First-principles data

Task: estimate the HSE result for tetragonal PbTiO3 (space group P4mm) (remark: doubtful: it relaxed to a cell whose proportions differ from the given one's by over 8%).
Answer: volume 13.5 Å³ per atom
Experiment gives it a volume of 12.66 Å³/atom (90 K, diffraction).

Task: estimate the GGA-PBEsol result for monoclinic Ag3Cu4 (space group Cm, #8).
Answer: volume 13.7 Å³ per atom